{"compound": "ScAuP2Se6", "space_group": "P-31c, #163", "method": "MACE-MPA-0+D3(BJ) (machine-learned potential)", "remark": "without LO-TO splitting", "top zone-centre optical mode [cm^-1]": 436}
{"compound": "BaMgAg2Ta2O8", "space_group": "P-3, #147", "method": "SevenNet-0 (machine-learned potential)", "remark": "without LO-TO splitting", "top zone-centre optical mode [cm^-1]": 852}
{"compound": "Ga2BN3", "space_group": "Imm2, #44", "system": "pressure: 10 GPa", "method": "DFT (PBEsol)", "remark": "without LO-TO splitting", "top zone-centre optical mode [cm^-1]": 961}
{"compound": "FePtNi4", "space_group": "Cmmm, #65", "method": "SevenNet-0 (machine-learned potential)", "remark": "without LO-TO splitting", "top zone-centre optical mode [cm^-1]": 235}
{"compound": "Sr2HfSnS6", "space_group": "P4mm, #99", "method": "SevenNet-0 (machine-learned potential)", "remark": "without LO-TO splitting", "top zone-centre optical mode [cm^-1]": 370}
{"compound": "SrAu2F12", "space_group": "P-4m2, #115", "method": "PET-MAD-S 1.6+D3(BJ) (machine-learned potential)", "remark": "without LO-TO splitting", "top zone-centre optical mode [cm^-1]": 648}
{"compound": "PdNi2InSb", "space_group": "P3m1, #156", "method": "HSE06 hybrid DFT", "remark": "without LO-TO splitting", "top zone-centre optical mode [cm^-1]": 272}
{"compound": "L10 FeNi", "space_group": "P4/mmm", "system": "at 2 GPa", "method": "SevenNet-0 (machine-learned potential)", "remark": "without LO-TO splitting", "top zone-centre optical mode [cm^-1]": 284}
{"compound": "NbRu2Fe", "space_group": "P4/mmm, #123", "method": "DFT (PBEsol)", "remark": "without LO-TO splitting", "top zone-centre optical mode [cm^-1]": 244}
{"compound": "VRhTe", "space_group": "F-43m, #216", "method": "r2SCAN meta-GGA", "remark": "without LO-TO splitting", "top zone-centre optical mode [cm^-1]": 174}
{"compound": "Cl", "space_group": "Cmce, #64", "system": "pressure: 1.5 GPa", "method": "PET-OMat-S+D3(BJ) (machine-learned potential)", "remark": "without LO-TO splitting", "top zone-centre optical mode [cm^-1]": 469, "measured": "Cl (Cmce) at ambient pressure: highest zone-centre phonon = 540 cm⁻¹ (15 K, Raman spectroscopy)"}
{"compound": "BaSr2Zn4", "space_group": "Immm, #71", "method": "DFT (PBEsol)", "remark": "without LO-TO splitting", "top zone-centre optical mode [cm^-1]": 150}
{"compound": "BeMg3SeTe3", "space_group": "Amm2, #38", "method": "r2SCAN meta-GGA", "remark": "without LO-TO splitting", "top zone-centre optical mode [cm^-1]": 432}
{"compound": "RbHg2InTe4", "space_group": "I222, #23", "method": "PET-OMAD-S+D3(BJ) (machine-learned potential)", "remark": "doubtful: it relaxed to a cell whose proportions differ from the given one's by over 8%; without LO-TO splitting", "top zone-centre optical mode [cm^-1]": 194}
{"compound": "Ag5Cu3", "space_group": "P4/mmm, #123", "method": "PET-MAD-S 1.6 (machine-learned potential)", "remark": "without LO-TO splitting", "top zone-centre optical mode [cm^-1]": 217}
{"compound": "Pb5SSeTe3", "space_group": "R3m", "method": "MACE-MPA-0 (machine-learned potential)", "remark": "doubtful: it relaxed to a cell whose proportions differ from the given one's by over 8%; without LO-TO splitting", "top zone-centre optical mode [cm^-1]": 177}
{"compound": "Na2WBr6", "space_group": "Fm-3m", "method": "DFT (PBEsol)", "remark": "without LO-TO splitting", "top zone-centre optical mode [cm^-1]": 227}
{"compound": "Sr2SI2", "space_group": "R-3m, #166", "method": "BEEF-vdW", "remark": "without LO-TO splitting", "top zone-centre optical mode [cm^-1]": 209}
{"compound": "BeZn2SSe2", "space_group": "Imm2, #44", "method": "DFT (PBEsol)", "remark": "without LO-TO splitting", "top zone-centre optical mode [cm^-1]": 525}
{"compound": "CFN", "space_group": "Pmmn, #59", "method": "rVV10", "remark": "without LO-TO splitting", "top zone-centre optical mode [cm^-1]": 2283}
{"compound": "CaSiSe3", "space_group": "Pm-3m", "method": "DFT (PBEsol)", "remark": "without LO-TO splitting", "top zone-centre optical mode [cm^-1]": 227}
{"compound": "MnPt2", "space_group": "I4_1/amd, #141", "method": "MACE-MPA-0 (machine-learned potential)", "remark": "without LO-TO splitting", "top zone-centre optical mode [cm^-1]": 215}
{"compound": "CaHgPH", "space_group": "R-3m, #166", "method": "MACE-MPA-0+D3(BJ) (machine-learned potential)", "remark": "without LO-TO splitting", "top zone-centre optical mode [cm^-1]": 1187}
{"compound": "CoNi4", "space_group": "I4/m, #87", "method": "MACE-MPA-0 (machine-learned potential)", "remark": "without LO-TO splitting", "top zone-centre optical mode [cm^-1]": 254}